Crystal & Symmetry & Case & observed & Functional & Remark & Result \\
\hline
MoVSSe₃ & P3m1, No. 156 & - & - & DFT (LDA) & - & largest spin moment on one atom 0.136 μB \\
γ′-GaNi₃ & - & - & GaNi3 (Pm-3m): saturation moment per atom = 0.122 μB (doped with 1 at.% Fe; printed per Fe atom, magnetization) & DFT-PBE & - & net magnetic moment 0.2 μB per atom \\
MgZnO2 & C2/m & - & - & DFT-PBE & - & shortest distance from Zn to another atom 2.151 Å \\
SnGaZr₆ & P6̄m2, No. 187 & - & - & PET-OMat-S (machine-learned potential) & - & elastic constant C44 48.68 GPa \\
ZnCuO₂ & R3̄m, No. 166 & under 12 GPa & - & DFT-PBEsol & - & volume 9 Å³ per atom \\
Co₂VGe & Fm3̄m, No. 225 & under 8 GPa & - & WC & - & density of states within about 0.2 eV of the Fermi level 1.169 states/eV per atom; mean Fermi velocity 1.690 10⁵ m/s; spin polarisation near the Fermi level 21.60 %; largest spin moment on one atom 0.957 μB \\
Al2AsSb & R3m & -2% uniaxial strain along [11-20] & - & PBE0 & - & theoretical smallest direct gap 1.664 eV \\
BaSrTi2O6 & Pm & at 2 GPa & - & DFT-PBE & - & lattice constant a 4.006 Å; lattice constant b 3.948 Å; lattice constant c 7.997 Å; density 5.470 g/cm³; mean distance to the nearest neighbour 2.060 Å; shortest distance from Ba to its first shell of neighbours 2.782 Å \\
tungsten dinitride & P6̄m2, No. 187 & +1% uniaxial strain parallel to [11̄00] & - & DFT (r2SCAN) & - & theoretical band gap 1.3 eV \\
cubic cesium lead bromide & Pm3̄m, No. 221 & - & - & GW (G0W0 from PBEsol) & - & theoretical band gap 2.8 eV \\
CsCl-type CdNd & - & - & - & DFT-PBE & - & density of states within about 0.2 eV of the Fermi level 1.839 states/eV per atom; mean Fermi velocity 2.190 10⁵ m/s; spin polarisation near the Fermi level 69.61 %; largest spin moment on one atom 3.796 μB \\
Sn₃Ti₅ & P6₃/mcm, No. 193 & ε_biax = -2.4% in the (0001) plane & - & DFT-PBE & - & theoretical band gap 0.0 eV \\
Zr₂HfBa₃O₉ & Cmm2, No. 35 & in the unit cell of Ba₃HfTi₂O₉ & - & DFT (r2SCAN) & - & theoretical band gap 4.0 eV \\
rock-salt indium arsenide & Fm3̄m, No. 225 & ε_biax = +1.6% in the (111) plane & unstrained InAs (F-43m): density = 5.67 g/cm³ & DFT (r2SCAN) & - & lattice constant a 5.719 Å; density 6.741 g/cm³; mean distance to the nearest neighbour 2.860 Å; shortest distance from In to its first shell of neighbours 2.860 Å; longest distance from In to its first shell of neighbours 2.860 Å; strain normal to the (111) plane -1.535 % \\
NiNaCsF₆ & F4̄3m, No. 216 & - & - & mBJ & - & mean electron effective mass 8.12 electron masses \\
Al₂GaInN₄ & P4̄m2, No. 115 & - & - & DFT (r2SCAN) & - & bulk modulus 188 GPa \\
Hf2ZrGe2O10 & R3m & - & - & DFT-PBEsol & - & volume 10 Å³ per atom \\
HfZr3O8 & C2/m & - & - & DFT (r2SCAN) & - & theoretical band gap 3.9 eV \\
CdNa & Pmmn, No. 59 & - & - & MS2 & - & density of states within about 0.2 eV of the Fermi level 0.380 states/eV per atom \\
WMo3Se2Te6 & P3m1 & +0.75% uniaxial strain along [0001] & - & rVV10 & - & theoretical smallest direct gap 0.895 eV \\
CuAgRbBr₄ & P4₂/mmc, No. 131 & - & - & DFT-PBE & - & density of states within about 0.4 eV of the Fermi level 0.218 states/eV per atom \\
rutile titanium dioxide & - & ε_biax = +1.2% in the (100) plane & unstrained TiO2 (rutile, P42/mnm): band gap = 3.0 eV (direct) & r²SCAN0 & - & theoretical band gap 4.4 eV \\
bcc rubidium & - & - & volume = 88.70 Å³/atom (90 K, diffraction) & rev-vdW-DF2 & - & volume 87 Å³ per atom \\
CuPt-ordered GaAlAs2 & R3m & +1.2% uniaxial strain along [0001] & - & DFT-PBEsol & - & mean transverse strain -0.241 % \\
SnFeCa₂O₆ & P4/mmm, No. 123 & in the unit cell of Sr₂FeSnO₆ & - & DFT (LDA) & - & largest spin moment on one atom 2.812 μB \\
Cu2Sb & P4/nmm & -0.5% uniaxial strain along [110] & unstrained Cu2Sb (P4/nmm): volume = 16.28 Å³/atom (diffraction) & PET-OMAD-S (machine-learned potential) & - & volume 16 Å³ per atom \\
Ta2O5 & I4/mmm & at 10 GPa & Ta2O5 (Pmmm) at ambient pressure: volume = 12.73 Å³/atom (diffraction) & MACE-MPA-0 (machine-learned potential) & - & volume 18 Å³ per atom \\
ZrSeTe & - & 2D sheet & - & DFT-PBEsol & - & work function 5.0 eV \\
Hg₂Zn₂Se₃Te & Pm, No. 6 & under 8 GPa & - & DFT-PBEsol & - & volume 22 Å³ per atom \\
CaCu5 & F-43m & - & - & DFT-PBE & doubtful & density of states at the Fermi level 0.555 states/eV per atom \\
Mo₃C₂ & P6₃/mmc, No. 194 & in the unit cell of Ti₃C₂ & - & DFT-PBEsol & - & density of states within about 0.2 eV of the Fermi level 0.596 states/eV per atom \\
SnSi₄Ge₅ & I4̄m2, No. 119 & ε_biax = -2.4% in the (001) plane & - & DFT-PBE & - & volume 23 Å³ per atom \\